Compound & Symmetry & Case & Method & Volume [Å³ per atom] & experimental value \\
\hline
ZnZrRh & P4/nmm & - & r2SCAN & 16 & - \\
LiCa$_2$La$_3$Co$_3$Cu$_3$ & C2 & - & PET-OMat-S (machine-learned potential) & 22 & - \\
NbMoCN & R3m & at a pressure of 5 GPa & HSE06 & 10 & - \\
Nb6SnBi & Pm-3 & - & HSE06 & 19 & - \\
ScHfZn$_4$ & P4/mmm & - & AM05 & 16 & - \\
Y$_3$ScC$_2$Se$_2$ & P3m1 & - & PBEsol & 19 & - \\
CaZrF$_6$ & Cmme & - & r2SCAN & 13 & - \\
Mn & R-3m & - & PET-OMAD-S (machine-learned potential) & 10 & Mn (I-43m): volume 12.20 Å³/atom (diffraction) \\
Ti$_4$In$_3$ & P6/mmm & - & r2SCAN & 19 & - \\
chalcopyrite MgSiP$_2$ & I-42d & at a pressure of 1.5 GPa & BEEF-vdW & 21 & MgSiP2 (I-42d) at ambient pressure: volume 20.65 Å³/atom (diffraction) \\
SrPtGe$_2$Si & I4mm & - & LDA & 19 & - \\
Ca3AlO & Pm-3m & - & MACE-MPA-0 (machine-learned potential) & 23 & - \\
TaPt & P4/nmm & biaxial ε$_∥$ = +3%, (100) plane & PET-OMat-S (machine-learned potential) & 17 & - \\
LuInGa$_2$N$_4$ & P3m1 & - & LDA & 13 & - \\
YCoSi & P4/nmm & - & OFR2 & 17 & - \\
BaMg2AgSi & I4mm & - & LDA & 24 & - \\
CdGa$_4$P$_4$Se & R3m & - & LDA & 21 & - \\
ScPO$_3$ & R3m & - & r2SCAN & 14 & - \\
Ga3As2Sb & P63mc & - & PET-OMat-S (machine-learned potential) & 26 & - \\
IrAl$_6$Si$_2$ & P-62m & - & MACE-MPA-0 (machine-learned potential) & 16 & - \\
Ti3Zn2In & Cmmm & - & r2SCAN+D3(BJ) & 16 & - \\
B$_7$P$_2$As$_3$Sb$_2$ & R3m & biaxial ε$_∥$ = +1.2%, (11-20) plane & HSE06 & 14 & - \\
SrCa$_2$O$_3$ & P-3m1 & - & LDA & 14 & - \\
Li & Im-3m & -1.2% uniaxial strain along [001] & PET-OMAD-S (machine-learned potential) & 20 & unstrained Li (Im-3m): volume 21.61 Å³/atom (293 K, diffraction) \\